Simulation summary

According to PBE, LiTaWO6 (Ima2) has a formation energy of -2.41 eV/atom.
According to r²SCAN+rVV10, LiNbO3 (P21/m) has a net spin moment of 0.00 μB per atom.
According to r2SCAN, Mn3Ni2Al (#123) has a cell volume per atom of 13.1 A^3/atom.
According to r2SCAN, AgMnO2 (#12) has a density of 6.48 g/cm^3, an energy above the lowest-energy combination of other phases of 82 meV atom⁻¹ and an atomization energy per atom of 4.37 eV/atom.
At the HSE06 level, Li3MnFe2F12 (#109) shows a density of 3.48 g/cm^3.
At the r2SCAN level, Li6AsF3 (#147) shows a cell volume per atom of 11.8 A^3/atom.
According to r²SCAN+D4, Hg3SO4 (P-1) has a calculated Eg of 2.25 eV.
At the HSE06 level, Li4AlTaN4 (#10) shows a calculated Eg^dir of 2.39 eV, a density of 5.51 g/cm^3 and an energy above the lowest-energy combination of other phases of 137 meV atom⁻¹.
According to r²SCAN+rVV10, TiFe5Si2 (#166) has a formation energy of -0.34 eV/atom.
According to HSEsol, CsNbI4Cl2 (#8) has a net spin moment of 0.00 μB per atom.
At the PBE level, rock-salt yttrium nitride (#225) shows a shear modulus G of 121 GPa and an elastic modulus of 289 GPa.
According to r²SCAN+rVV10, RbAuTe (#62) has a net spin moment of 0.00 μB per atom.
According to r2SCAN, NbV6Ge6 (#191) has a net spin moment of 0.00 μB per atom.
At the r2SCAN level, technetium tetrafluoride (#43) shows a largest atomic magnetic moment of 1.53 Bohr magnetons, a magnetisation μ0M of 0.00 T and a ferromagnetic stabilization energy relative to the lowest competing magnetic order of -33 meV per magnetic atom.
At the r2SCAN level, AcCdInO4 (#62) shows a cell volume per atom of 15.0 A^3/atom.
According to r²SCAN+rVV10, vacancy-ordered double perovskite Cs2RuBr6 has a largest atomic magnetic moment of 1.43 Bohr magnetons and a magnetisation μ0M of 0.00 T.
At the r2SCAN level, Ho2NiPt7 (#123) shows a formation energy of -0.90 eV/atom.
According to r2SCAN, ThSiO4 (I41/a) has a cell volume per atom of 12.1 A^3/atom. As measured, ThSiO4 (I41/amd) has a volume of 13.43 Å³/atom (diffraction).
At the r²SCAN+U level, Cs2CaCrF6 (#123) shows a density of 4.56 g/cm^3 and an energy above the lowest-energy combination of other phases of 53 meV atom⁻¹.
At the r²SCAN+U level, CdMnOF2 (#2) shows a cell volume per atom of 13.6 A^3/atom.
At the HSEsol level, Cs2Zn3TeS3 (#5) shows a net spin moment of 0.00 μB per atom.
At the HSE06 level, Rb3SeBr (#166) shows a calculated Eg^dir of 2.99 eV.
At the PBE level, CsSrVO4 (#63) shows a formation energy of -2.57 eV/atom.
According to r²SCANh, Na2BeGeO4 (I-4) has a formation energy of -2.21 eV/atom.
At the r2SCAN level, Hf2BeAl3 (#194) shows a shear modulus G of 107.3 GPa and an elastic modulus of 252 GPa.
According to r²SCAN+U, Li6Ni5Al8O20 (Cm) has a cell volume per atom of 8.5 A^3/atom.
According to r2SCAN, NaCl-type strontium telluride has a clamped-ion permittivity ε∞ computed with the r2SCAN functional of 5.37.
According to r2SCAN, TcH2 (#225) has a formation energy of 0.16 eV/atom.
According to HSE06, La2Ti2O5Te2 (#139) has a net spin moment of 0.00 μB per atom.
At the r²SCAN+rVV10 level, CsRa2Br5 (I4/mcm) shows a net spin moment of 0.00 μB per atom.
At the r2SCAN level, NaZnP (P4/nmm) shows a density of 3.56 g/cm^3, an energy above the lowest-energy combination of other phases of 21 meV atom⁻¹ and an atomization energy per atom of 2.51 eV/atom.
At the r2SCAN level, BaIn2Se4 (#125) (gap: HSE06, wavelength: 589, thickness: 500) shows a calculated Kane energy EP of the lowest direct interband transition of 0.00 eV.